Calculated properties

Sc4InN5 [Immm], (010) surface, 6.8 Å film / DFT-PBEsol / ionization energy: 3.87 eV
Zn5S3Se2 [R3m], (11-20) surface, 7.9 Å film / RPBE / ionization energy: 6.02 eV
ordered Sb₂Se₁.₅Te₁.₅ (010) surface [C2/m, no. 12], 8.3 Å thick film / TPSS / ionization energy: 5.07 eV
aluminium antimonide (110) surface [F4̄3m, no. 216], 11.0 Å thick film / DFT-r2SCAN / ionization energy: 5.09 eV; vs lab value: ionisation energy = 5.22 eV (single crystal, (110) face, 2e+17 carriers per cm³, 300 K, p-type, photoemission threshold)
ordered Cd₀.₅Hg₀.₅S, (11-20) film, ~8 Å thick, outermost S replaced by Te / rSCAN / ionization energy: 5.71 eV
SnSb₂S₂Te₂ [R3m, no. 160], sheet, 1-layer / optB88-vdW (remark: doubtful) / ionization energy: 3.89 eV
ordered PbSe₀.₅Te₀.₅ (112̄0) surface [R3̄m, no. 166], 9.0 Å thick film / DFT-PBE / ionization energy: 4.81 eV
GaTe [R3m], sheet, 1 layer / optB88-vdW / ionization energy: 5.43 eV; vs lab value: GaTe (C2/m): ionisation energy = 4.95 eV
ordered Cd₀.₂Zn₀.₈S (112̄0) surface [R3m, no. 160], 5.8 Å thick film / DFT-PBEsol / ionization energy: 5.98 eV
CsLiTeO4 [I-4], (100) surface, 15.1 Å film / HSE06@PBE / ionization energy: 8.12 eV
In₂AlN₃ (100) surface [Cmc2₁, no. 36], 5.1 Å thick film / HSE06@PBE / ionization energy: 5.55 eV
tin(IV) oxide (100) surface [P4₂/nmc, no. 137], 10.8 Å thick film / DFT (LDA) / ionization energy: 6.99 eV; vs lab value: SnO2 (P42/mnm): ionisation energy = 8.6 eV
InGaN2 [P3m1], (11-20) surface, 5.0 Å film / vdW-DF2 / ionization energy: 5.53 eV
sodium bismuth disulfide (112̄0) surface [R3̄m, no. 166], 4.1 Å thick film / DFT-HSE06 / ionization energy: 5.49 eV
Bi₂InSb₃Te₉ [Cm, no. 8], sheet, 2 monolayers / PBE+D3(BJ) (remark: doubtful) / ionization energy: 4.82 eV
rutile HfO2 [P42/mnm], (001) surface, 8.1 Å film / HSE06@PBE / ionization energy: 6.48 eV
α-SnS [Pnma], (110) surface, 3.8 Å film / PBE0@PBE / ionization energy: 6.01 eV; vs lab value: SnS (Pnma): ionisation energy = 4.71 eV (single crystal, 300 K, XPS)
ordered In₀.₅Al₀.₅N (112̄0) surface [P3m1, no. 156], 5.0 Å thick film / DFT-PBE / ionization energy: 5.09 eV
beta-Ga2O3 [C2/m], (001) surface, 11.4 Å film / DFT-PBE / ionization energy: 6.78 eV
SrZn₂As₂ (112̄0) surface [P3̄m1, no. 164], 8.5 Å thick film / optB88-vdW / ionization energy: 3.96 eV
Ga₃ScAl₂N₆ (101̄0) surface [P31m, no. 157], 14.5 Å thick film / DFT-PBEsol / ionization energy: 5.98 eV
In₂Te₂S (010) surface [Cm, no. 8], 4.3 Å thick film / r2SCAN+SOC / ionization energy: 5.61 eV
CuPt-ordered InP₀.₅As₀.₅ (112̄0) surface [R3m, no. 160], 8.4 Å thick film / DFT-PBEsol / ionization energy: 5.07 eV
wurtzite gallium(III) antimonide (101̄0) surface, 11.4 Å thick film / DFT-PBE / ionization energy: 4.51 eV; vs lab value: GaSb (F-43m): ionisation energy = 4.76 eV
rock-salt LiBr [Fm-3m], (001) surface, 16.2 Å film / HSE06@PBE / ionization energy: 7.36 eV
PAsO₄ [Pnma, no. 62], sheet, 2 monolayers / HSE06@PBE / ionization energy: 10.04 eV
zinc blende gallium monophosphide (110) surface, 7.8 Å thick film / revPBE / ionization energy: 5.34 eV; vs lab value: ionisation energy = 6.01 eV ((110) face)
CdHg2Zn2Te5 [Cm], (010) surface, 8.8 Å film / DFT-PBE / ionization energy: 4.97 eV
GeBiSbSe₄ [R3m, no. 160], sheet, 1-layer / rev-vdW-DF2 (remark: doubtful) / ionization energy: 5.12 eV
Pb₃SnI₈, sheet / DFT-PBE / ionization energy: 6.10 eV
rutile TiO2 [P42/mnm], (001) surface, 5.9 Å film / DFT-PBE / ionization energy: 6.88 eV; vs lab value: ionisation energy = 7.57 eV (single crystal, (001) face, UPS work function plus XPS valence-band edge)
ordered Hg₀.₅Mg₀.₅Se₀.₅Te₀.₅ (112̄0) surface [R3m, no. 160], 13.5 Å thick film / PBE+D3(BJ) / ionization energy: 5.15 eV